Simulation summary

GaSr2SbO6 (space group R-3, no. 148) was studied in HSE06, where its formation energy equals -2.28 eV/atom. Within r²SCAN, BeB2C2 (space group Pmmn, no. 59) is found to have a formation energy of -0.15 eV/atom. Ta2CaN4 (space group C2/m, no. 12) was studied in r²SCAN, where its formation energy equals -1.35 eV/atom. Within r²SCAN, AlWGe (space group Fdd2, no. 43) is found to have a formation energy of -0.06 eV/atom. Within r²SCAN, stannous tungstate (space group I4_1/a, no. 88) is found to have a formation energy of -1.95 eV/atom. In the lab, SnWO4 (phase not stated) shows a formation enthalpy of -1163 kJ/mol (298 K). Within r2SCANh, Zr3N4 (space group Fd-3m) is found to have a formation energy of -1.79 eV/atom. Al2GaTlS5 (space group Pna2_1, no. 33) was studied in r²SCAN, where its formation energy equals -1.05 eV/atom. TiNi6O8 (space group Fm-3m, no. 225) was studied in r2SCAN+U+rVV10, where its formation energy equals -1.59 eV/atom. Nb2Ti6CN7 (space group Imm2, no. 44) was studied in r²SCAN, where its formation energy equals -1.65 eV/atom. AgSbS2 (space group Cm) was studied in HSE06, where its formation energy equals -0.18 eV/atom. Experimentally, AgSbS2 (phase not stated) has a formation enthalpy of -103 kJ/mol (298 K, EMF). InSiAsSe (space group R3m, no. 160) was studied in r2SCAN+rVV10, where its formation energy equals -0.30 eV/atom. Ga2Li (space group P6_222, no. 180) was studied in r²SCAN, where its formation energy equals -0.16 eV/atom. Within r2SCAN+U, NbTiO4 (space group P2_1, no. 4) is found to have a formation energy of -3.09 eV/atom. δ-tungsten monocarbide was studied in r²SCAN, where its formation energy equals -0.18 eV/atom. In the lab, WC (P-6m2) shows a formation enthalpy of -9.1 kcal/mol (hexagonal). Within r2SCAN+rVV10, AlHf3S6 (space group I41/amd) is found to have a formation energy of -1.59 eV/atom. Within r²SCAN, PdGe2O6 (space group P-31m, no. 162) is found to have a formation energy of -1.26 eV/atom. Within r²SCAN, orthorhombic dicalcium silicide (space group Pnma, no. 62) is found to have a formation energy of -0.55 eV/atom. As measured, it has a formation enthalpy of -0.5804 eV/atom (powder, 298 K, Knudsen effusion mass spectrometry and microbalance). AuCoO2 (space group P6_3/mmc, no. 194) was studied in r2SCAN+U, where its formation energy equals -0.86 eV/atom. Within HSE06, Cs4BiZnInTe3 (space group Pma2) is found to have a formation energy of -0.87 eV/atom. SnMgAg2S4 (space group I-4, no. 82) was studied in r²SCAN, where its formation energy equals -0.67 eV/atom. Nb2NaRbSe4 (space group R3m, no. 160) was studied in r2SCAN+rVV10, where its formation energy equals -1.18 eV/atom. TiSiTe (space group P-3m1, no. 164) was studied in optB86b-vdW, where its formation energy equals -0.44 eV/atom. IrGaSi6 (space group R-3) was studied in r²SCAN, where its formation energy equals -0.13 eV/atom. Within r2SCAN+rVV10, PtRh3Y3LaSbTe3 (space group R3m, no. 160) is found to have a formation energy of -1.24 eV/atom. OsKCl6 (space group R-3, no. 148) was studied in r2SCAN+rVV10, where its formation energy equals -1.14 eV/atom. Within r²SCAN, Na4YSb3Se8 (space group R-3m) is found to have a formation energy of -1.04 eV/atom. MnPbSBr2 (space group Cmcm, no. 63) was studied in r2SCAN+U+rVV10, where its formation energy equals -1.06 eV/atom. Within r2SCAN+U, TiCu2Na4GeO8 (space group P-1, no. 2) is found to have a formation energy of -1.91 eV/atom. BiBaSb (space group P-6m2, no. 187) was studied in PBEsol, where its formation energy equals -0.65 eV/atom. ZnAgKTe2 (space group Pnma, no. 62) was studied in r2SCAN+rVV10, where its formation energy equals -0.64 eV/atom. LuCo2Al3 (space group P6/mmm) was studied in r²SCAN, where its formation energy equals -0.42 eV/atom. Within HSE06, MgGeB2O6 (space group R-3, no. 148) is found to have a formation energy of -2.36 eV/atom.